First-principles data

Formula; Space group; System; Theory; Remark; Conduction band minimum below the vacuum level [eV]; lab value
Cd2PbSe3(010) surface; C2/c; 12.3-Å-thick slab; DFT-r2SCAN; -; 3.96; -
Zn2CdSTe2(11-20) surface; P3m1; 8.5-Å-thick slab; DFT-PBEsol; -; 3.80; -
MnAuCs2Br6(100) surface; I4/mmm; 15.4-Å-thick slab; DFT-r2SCAN; -; 5.56; -
Sc2YN3(100) surface; Cmcm; 17.1-Å-thick slab; TASK; -; 1.46; -
roterbärite (BiPdCuSe3); -; (001) surface, 13.3-Å-thick slab; DFT-HSE06; -; 4.22; -
NiLaSrO4(100) surface; I4mm; 3.8-Å-thick slab; DFT-r2SCAN; -; 3.84; -
CaKRbH4(100) surface; I4mm; 4.4-Å-thick slab; DFT-HSE06; -; 0.63; -
Ag2GeSTe2(100) surface; Cmc2_1; 6.5-Å-thick slab; DFT-PBEsol; -; 4.37; -
ZrSn2Se6; R-3; sheet, 1 layer; r2SCAN+D3(BJ); -; 5.78; -
CrBa3N3(0001) surface; P6_3/m; 10.8-Å-thick slab; DFT-r2SCAN; -; 1.84; -
SiGe(010) surface; P2_1/m; H-terminated 3.9 Å slab; DFT-PBEsol; -; 2.90; -
BiLaO2Te(100) surface; I4mm; 8.1-Å-thick slab; HSE03; -; 2.19; -
MgZnO2; I41/amd; (001) surface, 8.5 Å film; DFT-r2SCAN; -; 2.67; -
Mg2TaN3; Cmc21; (100) surface, 10.1 Å film; optB86b-vdW; -; 2.27; -
PtCs2H4(100) surface; P4_2/mnm; 15.2-Å-thick slab; HSE12s; -; 0.99; -
Au2Sr2PAs(11-20) surface; P-6m2; 6.6-Å-thick slab; TASK; -; 3.10; -
Th2N2S(11-20) surface; P-3m1; 12.0-Å-thick slab; DFT-r2SCAN; -; 1.93; -
MnAgSe2(11-20) surface; R3m; 7.3-Å-thick slab; DFT-HSE06; not the ground state; 5.22; -
FeGeOSe; Pca2_1; freestanding sheet, N = 2 layers; DFT-r2SCAN; "not the ground state; doubtful: the cells may differ in a second way, such as a distortion that only some of them made, so their differences needn't come from the stated change"; 4.19; -
InHBr(001) surface; C2/m; 17.9-Å-thick slab; DFT-r2SCAN; -; 2.77; -
In2S2Se; R-3m; sheet, 1 layer; HSE06+D3; -; 5.65; -
rock salt tin monoselenide(001) surface; Fm-3m; 14.9-Å-thick slab; DFT-HSE06; -; 3.81; SnSe (orthorhombic (GeS-type, Pnma)): electron affinity = 4.03 eV ((100) face, photoemission plus optical absorption)
RbCaCl3; P4/mbm; (100) surface, 11.1 Å film; r2SCAN+D4; -; 1.84; -
K5H4F(100) surface; Immm; 7.8-Å-thick slab; DFT-HSE06; -; 0.70; -
Ga2In2PSb3(11-20) surface; P3m1; 10.8-Å-thick slab; HISS+SOC; -; 3.67; -
KCl2(010) surface; C2/m; 4.3-Å-thick slab; HSE12; -; 2.69; -
ScNbO4; C2/m; (110) surface, 11.1 Å film; DFT-PBEsol; -; 3.61; -
CrTl2NaCl6(10-10) surface; P-3m1; 11.9-Å-thick slab; DFT-r2SCAN; -; 4.07; -
magnesium orthosilicate(010) surface; Fddd; 9.3-Å-thick slab; DFT-r2SCAN; -; 3.19; -
BeHgS2; Pna21; (100) surface, 16.0 Å film; DFT-r2SCAN; -; 4.21; -
BiCa2F(001) surface; P2_1/c; 6.9-Å-thick slab; r2SCAN+SOC; -; 2.23; -
CsRbTlSb; Imm2; (010) surface, 6.2 Å film; optB88-vdW; -; 1.51; -